Simulation summary

triclinic V₄CuCaO₁₂ (P1̄), -1.5% equibiaxial strain in (001) by PET-OMat-S (machine-learned potential) => average volume per atom 13.8 Å^3/atom
triclinic PbZrSi₃Ge₅ (P1) by PET-OMat-S (machine-learned potential) => average volume per atom 22.4 Å^3/atom
tetragonal CdSrF₄ (P4/mmm) by WC => average volume per atom 14.4 Å^3/atom
trigonal ordered HgS₀.₇₅Se₀.₂₅ (P3m1) by Stillinger-Weber (force field) => average volume per atom 25.8 Å^3/atom
hexagonal InGaO3 (P63/mmc) by DFT (PBE) => average volume per atom 12.1 Å^3/atom [observed: volume = 11.42 Å³/atom (diffraction)]
tetragonal Sb₂TiGaO₆ (I4/m), P = 12 GPa by DFT-LDA => average volume per atom 10.6 Å^3/atom
Ta3Nb3Ga2 (Pmm2), -1% uniaxial strain along [100] by PET-OMAD-S (machine-learned potential) => average volume per atom 16.7 Å^3/atom
rhombohedral ordered Sc₀.₅Al₀.₅N (R3m) by DFT-LDA => average volume per atom 12.1 Å^3/atom
layered LiCoO2 (R-3m) by DFT (PBEsol) => average volume per atom 7.9 Å^3/atom [observed: volume = 8.06 Å³/atom (diffraction)]
trigonal ZnS (zinc sulphide) (P3m1) by Stillinger-Weber (force field) => average volume per atom 19.8 Å^3/atom [observed: ZnS (8-layer polytype, P63mc): volume = 19.71 Å³/atom (diffraction)]
monoclinic ordered Si₀.₂₅Ge₀.₇₅O₂ (C2), -1.6% equibiaxial strain in (010) by DFT (PBE) => average volume per atom 15.1 Å^3/atom
monoclinic B₆N₃AsP₂ (Cm) by GFN1-xTB (tight binding) => average volume per atom 9.0 Å^3/atom
BaPbZr2O6 (Pmm2), -1.5% biaxial strain in the (001) plane by DFT-LDA => average volume per atom 14.0 Å^3/atom
GeSi5 (P31m) by DFT (PBE) => average volume per atom 21.0 Å^3/atom
hexagonal Na3Sb (P63/mmc) by PBEsol+D4 => average volume per atom 28.4 Å^3/atom [observed: volume = 29.48 Å³/atom (diffraction)]
tetragonal NiNd₂O₄ (I4/mmm), P = 6 GPa by rigid-ion Morse (force field) (remark: not the ground state) => average volume per atom 13.0 Å^3/atom [observed: NiNd2O4 (I4/mmm) at ambient pressure: volume = 12.96 Å³/atom (diffraction)]